Computed values

* Mo4CP2 (space group P-62m): SevenNet-l3i5 (machine-learned potential) c11 233.3 GPa, c12 251.6 GPa, c13 217.3 GPa, c33 264.7 GPa, c44 92.55 GPa
* Ba2OSe (space group P3m1): r2SCAN meta-GGA computed band gap 2.3 eV
* HInO2 (space group Pmn21): DFT (PBE) volume per atom 10 Å³/atom; vs measured: volume 9.80 Å³/atom (diffraction)
* NaAgCl2 (space group P4/mmm): PET-MAD-S 1.6 (machine-learned potential) enthalpy of formation -1.4 eV/atom